Computed values

## Ca2Au3As4 (#99)
PBEsol results
V/N: 20.7 Å³ per atom

## Ca5Pb4Al (P4/mmm), at 2 GPa
PET-MAD-S 1.6 (machine-learned potential) results
remark: doubtful: it relaxed to a cell whose proportions differ from the given one's by over 8%
V/N: 27.5 Å³ per atom

## Sc6GeTe4S (#12)
r2SCAN results
V/N: 23.6 Å³ per atom

## R-phase NiTi (#147), (0001) biaxial strain, ε = +1%
HSE06 results
V/N: 13.4 Å³ per atom
lab value: unstrained NiTi (P-3): volume = 13.66 Å³/atom (diffraction)